First-principles data

PBEsol run on Ga3P2Sb in P3m1 finished: density of states within about 0.2 eV of the Fermi level = 0.037 states/eV per atom
rev-vdW-DF2 run on Ni2OSI2 in Pmm2, shear strain of +3.6% between the [010] and [001] directions finished: density of states within about 0.2 eV of the Fermi level = 0.552 states/eV per atom, energy relative to the unstrained cell = 0.308 meV/atom, shear stress = 0.122 GPa
WC run on AlMn2B2 MAB phase finished: density of states within about 0.2 eV of the Fermi level = 0.539 states/eV per atom, spin polarisation near the Fermi level = 25.42 %, largest spin moment on one atom = 0.376 μB; vs expt.: ordered moment 0.71 μB (for Mn, 1.6 K, neutron powder diffraction)
rev-vdW-DF2 run on 1T-WS2 finished: density of states within about 0.2 eV of the Fermi level = 0.400 states/eV per atom, mean Fermi velocity = 4.320 10⁵ m/s, shear modulus (Hill average) = 35.52 GPa, Young's modulus (Hill average) = 86.62 GPa, energy relative to the R3m structure = 290.6 meV/atom, Poisson's ratio (Hill average) = 0.219; vs expt.: WS2 (P63/mmc): Young's modulus 302.4 GPa (monolayer)